Task: estimate the DFT (LDA) result for a sheet of Hf3Zr2S9Se (Cm) (2 layers) (remark: doubtful).
Answer: ionization potential 6.3 eV

Task: estimate the optB86b-vdW result for orthorhombic bismuth triselenide (100) (17.5 Å film).
Answer: electron affinity 4.6 eV

Task: estimate the DFT-PBE result for L12 FeNi3 (Pm-3m) (remark: doubtful: the cell and its end members may not have kept one structure).
Answer: energy of mixing from Ni and Fe in the Fm-3m structure -122.1 meV/atom

Task: estimate the DFT (LDA) result for indium(II) telluride (10-10) (No. 194) (15.0 Å film).
Answer: calculated band gap 0.0 eV
Experimentally, bulk InTe (tetragonal TlSe-type, I4/mcm) has a band gap of 0.4 eV (77 K, scanning tunnelling spectroscopy).

Q: What does PBE+D3 give for AlH3 (Fd-3m)?
A: The shear modulus (Hill average) is 33.08 GPa, the Young's modulus (Hill average) is 74.89 GPa, the elastic constant C11 is 70.85 GPa, the elastic constant C12 is 15.45 GPa and the elastic constant C44 is 37.25 GPa.

Q: What does MACE-MPA-0 (machine-learned potential) give for TeS3 (111) (No. 229) (4.8 Å film)?
A: The surface energy is 0.0 J/m².

Task: estimate the DFT-PBE result for TiMoNH (11-20) (No. 160) (5.9 Å film).
Answer: work function 3.5 eV

Q: What does DFT-PBEsol give for CoFe (No. 164) (under +1.5% of biaxial strain in the (0001) plane) (remark: not the ground state)?
A: The lattice constant a is 2.485 Å and the lattice constant c is 7.680 Å.